First-principles data

B2 CuTi (Pm-3m) by PET-OMat-S (machine-learned potential) => cell volume per atom 15 Å³ per atom; vs expt.: CuTi (P4/mmm): volume = 14.08 Å³/atom (diffraction)
2H-SnS$_2$ (P$\bar{3}$m1, no. 164), strained +1.5% in shear between [11$\bar{2}$0] and [1$\bar{1}$00] by r2SCAN+D3(BJ) => theoretical electronic band gap 1.7 eV; vs expt.: unstrained SnS2 (CdI2 type, berndtite, P-3m1): band gap = 2.2 eV
Rb2TaNbO6 (P4/mmm) by GGA-PBEsol => c$_{33}$ 413.8 GPa, c$_{44}$ 107.5 GPa, Poisson's ratio (Hill) 0.230, v$_L$ (polycrystal) 7.282 km/s, speed of sound (shear waves, polycrystal) 4.310 km/s, Debye temperature (elastic) 603.6 K
Cr3Nb2WN6 (Cmmm) by GGA-PBEsol => theoretical electronic band gap 0.0 eV
Ba2ZrPbO6 (Fm-3m), -0.75% biaxial strain in the (111) plane by PBE0@PBE => theoretical electronic band gap 4.7 eV
GeTiO$_3$ (Pm$\bar{3}$m, no. 221) by SevenNet-l3i5 (machine-learned potential) => lowest ω$_{opt}$(Γ) (< 0 if imaginary) -282.7 cm-1
AlGaB2As4 (P-42m) by GGA-PBEsol => ΔH$_f$ 0.0 eV atom⁻¹
AsSbSTe2, sheet, +0.8% biaxial strain in its plane by LDA => theoretical direct band gap 0.875 eV
FeGeSi (Fmmm) by GGA-PBEsol => cell volume per atom 13 Å³ per atom
Si$_2$N$_2$O (Cmc2$_1$, no. 36) by PET-OMat-S (machine-learned potential) => cell volume per atom 12 Å³ per atom; vs expt.: volume = 11.70 Å³/atom (diffraction)
SrSnBr4 (P4/nmm) by rVV10 => cell volume per atom 32 Å³ per atom
TaWS2Se2 (P-6m2) by rev-vdW-DF2 => cell volume per atom 20 Å³ per atom
NaCuO (I4/mmm) by GGA-PBEsol => CBM effective mass 0.61 m₀
ordered Ge$_{0.25}$Si$_{0.75}$ (Imm2, no. 44), (010) in-plane biaxial strain of +1% by GGA-PBEsol => E$_{strain}$ 2.684 meV atom⁻¹, mean in-plane stress σ$_∥$ (positive = tensile) 2.062 GPa
ordered Hf$_{0.5}$Ti$_{0.5}$S$_2$ (Cmmm, no. 65), under biaxial strain of +4.5% in the (001) plane, other dimensions fixed by GGA-PBE => nearest-neighbor distance averaged over all atoms 2.473 Å, minimum first-shell coordination distance d$_{min}$ of Ti 2.432 Å, d$_{max}$ from Ti to its first coordination shell 2.680 Å
ordered W$_{0.75}$Mo$_{0.25}$ (R$\bar{3}$m, no. 166) by r²SCAN => cell volume per atom 16 Å³ per atom
ScIn$_2$YN$_4$ (C2/m, no. 12) by r²SCAN => CBM effective mass 0.22 m₀
TiAl (P4/nmm) by GGA-PBEsol => cell volume per atom 16 Å³ per atom
NbMoO$_4$ (C2/m, no. 12), (010) in-plane biaxial strain of -2.4% by GGA-PBEsol => cell volume per atom 11 Å³ per atom
B$_3$AlP$_4$ (P$\bar{4}$m2, no. 115) by GFN1-xTB (tight binding) => compression modulus 127 GPa
Si$_2$CO$_6$ (C2, no. 5) by HSE06@PBE => theoretical electronic band gap 8.1 eV
InTe (P6$_3$/mmc, no. 194), (0001) in-plane biaxial strain of -1.2% by PET-OMAD-S+D3(BJ) (machine-learned potential) => cell volume per atom 32 Å³ per atom; vs expt.: unstrained InTe (Fm-3m): volume = 29.22 Å³/atom (diffraction)
ordered Ba$_{0.5}$Sr$_{0.5}$HfO$_3$ (P4/mmm, no. 123) by PBE0@PBE => theoretical direct band gap 6.405 eV
MgPb (P4/mmm, no. 123), under biaxial strain of +3.6% in the (001) plane, other dimensions fixed by SevenNet-0 (machine-learned potential) (remark: doubtful: it relaxed to a cell whose proportions differ from the given one's by over 8%) => E$_{strain}$ 15.76 meV atom⁻¹, mean in-plane stress σ$_∥$ (positive = tensile) 2.459 GPa
BN (Fmm2), +0.75% biaxial strain in the (010) plane by LDA (remark: without LO-TO splitting) => highest-frequency Γ mode without LO–TO splitting 1353 cm-1; vs expt.: unstrained BN (hexagonal, P63/mmc): highest zone-centre phonon = 1370 cm⁻¹ (Lorentz oscillator parameters from literature infrared data)
LiNbBr3 (P63/mmc) by SevenNet-l3i5 (machine-learned potential) (remark: doubtful: it relaxed to a cell whose proportions differ from the given one's by over 8%) => cell volume per atom 35 Å³ per atom
cubic CsPbBr3 (Pm-3m) by GGA-PBE => ΔH$_f$ -1.5 eV atom⁻¹
LiBiCl$_4$, 2D sheet, biaxially strained in plane by -1.5% by GGA-PBE => CBM depth below vacuum 4.6 eV
Ca$_6$TiO$_8$ (Fm$\bar{3}$m, no. 225) by GGA-PBEsol => volumetric mass density 3.351 g/cm3, nearest-neighbor distance averaged over all atoms 2.186 Å, lattice parameter a 9.380 Å, avg. NN distance at the Ti site (6 neighbors) 2.004 Å
BaSrZr2O6 (Imm2), -1% biaxial strain in the (010) plane by HSE06@PBE => theoretical direct band gap 5.611 eV
lepidocrocite (HFeO$_2$) (Cmcm, no. 63), external pressure of 10 GPa by LAK (remark: not the ground state) => magnetic moment per atom 1.3 μ_B/atom
InAl$_2$Sb$_2$As (P3m1, no. 156) by SevenNet-l3i5 (machine-learned potential) => lowest ω$_{opt}$(Γ) (< 0 if imaginary) 39.79 cm-1